DFT results

Within optPBE-vdW, V5Mo4 (I4/mmm) (remark: doubtful: it includes the strain energy of another functional's geometry) is found to have a formation energy of -0.10 eV/atom.
Within PET-OMat-S (machine-learned potential), Nb4VMn5 (P4/mmm) is found to have an elastic constant C44 of 65.56 GPa, a Poisson's ratio (Hill average) of 0.314, a longitudinal speed of sound in a polycrystal of 6.261 km/s, a transverse speed of sound in a polycrystal of 3.260 km/s and an elastic Debye temperature of 450.7 K.
Within r2SCAN+D3(BJ)-ATM+SOC, a Cu(Zn) center (site 1 of 2) in β-zinc diphosphide (P2_1/c) (1 in 8) (remark: doubtful) is found to have a substitution energy of 0.47 eV.
An Au(Al) center in CsCl-type IrAl (1 in 16) was studied in LDA, where its density of states within about 0.4 eV of the Fermi level equals 0.224 states/eV per atom.
The (0 1 0) face of ordered Sb2Se0.5Te2.5 (Imm2) (12.3 Å film) was studied in HSE06 (remark: doubtful: it includes the strain energy of another functional's geometry), where its surface energy equals -0.25 J/m2.
Within HSE06, a neutral Si-on-Ir antisite (site 1 of 3) in La2Ir3CoSi4 (P-4m2) (30-atom cell, from the pure elements) (remark: doubtful: it includes the strain energy of another functional's geometry) is found to have a formation energy of 2.63 eV.
Within HSE06, Zr3Cr2N5 (C2/m) is found to have a magnetic moment of 0.41 μB/atom.
Within r²SCAN, ordered CoZnSn0.5Si0.5 (Amm2) is found to have a lattice constant a of 4.283 Å, a lattice constant b of 5.341 Å, a lattice constant c of 7.934 Å, a density of 7.237 g/cm³, a mean distance to the nearest neighbour of 2.396 Å and a mean distance from Si to its 10 nearest neighbours of 2.621 Å.
The (1 0 1) face of WFe5Al4 (P4/mmm) (5.6 Å film) was studied in r²SCAN (remark: doubtful), where its work function equals 4.16 eV.
Within GGA-PBEsol, NaRuF6 (R-3) (remark: doubtful) is found to have a lattice constant a of 5.648 Å and a lattice constant c of 14.52 Å. Experiment gives it a = 5.31, c = 14.77 Å (powder XRD).
Within PET-OMAD-S (machine-learned potential), Au3Ag2In (P2/m) (remark: doubtful) is found to have a lowest optical phonon at the zone centre (negative if imaginary) of 46.57 cm⁻¹.
An O(i)× center in VAl4O7 (Cmcm) (24-atom cell) was studied in GGA-PBEsol, where its net spin moment of the cell equals 4 μB and its largest spin moment on one atom equals 1.835 μB.
The (11-20) face of CsCO3 (R-3c) (11.9 Å film) was studied in r2SCAN+D3(BJ), where its surface energy equals 0.20 J/m2.
CaCdI4 (C2/m) was studied in HSE06+D3, where its lattice constant a equals 16.17 Å, its lattice constant b equals 4.384 Å, its lattice constant c equals 7.618 Å, its density equals 4.601 g/cm³, its mean distance to the nearest neighbour equals 3.039 Å and its β of the conventional cell equals 118.1 °.
Within HSE06, Ba2CN2Br2 (C2/m) is found to have a shortest distance between two atoms of 1.229 Å.
The (11-20) face of CsClF6 (R-3) (3.9 Å film) was studied in HSE06, where its electron affinity equals 3.97 eV.
An Au(Cu) center in Ni2CuAl3 (P4/mmm) (1 in 4) was studied in HSE06, where its substitution energy equals -0.06 eV.
Within RS-DDH, a V(Li)× center in Rb2LiLuCl6 (Fm-3m) (40-atom cell) (remark: doubtful) is found to have a net spin moment of the cell of 1 μB.
The (1 1 0) face of NaLiZnSe2 (C2/m) (15.2 Å film) was studied in GGA-PBEsol, where its calculated smallest direct gap equals 1.817 eV.
The (10-11) surface of Pd2NiSn4 (R-3m) (14.4 Å film) was studied in PET-OMat-S (machine-learned potential), where its surface energy equals 0.63 J/m2.
The (11-20) surface of Hf2NiCu3Al2 (P3m1) (10.4 Å film) was studied in vdW-DF, where its work function equals 4.20 eV.
Within r²SCAN, a vanadium dopant on a Mo site (site 4 of 4) in W5Mo7 (P2/m) (1 in 14) is found to have a lattice constant a of 5.466 Å, a lattice constant b of 4.455 Å, a lattice constant c of 7.712 Å, a mean distance from the doped site to its 8 nearest neighbours of 2.716 Å and a change in volume per atom of -0.667 %.
Within GGA-PBEsol, Cu6Zn (R-3) is found to have a lowest optical phonon at the zone centre (negative if imaginary) of 140.5 cm⁻¹.
V2FeNiSn2 (I-42d) was studied in MACE-MPA-0 (machine-learned potential), where its bulk modulus equals 125 GPa.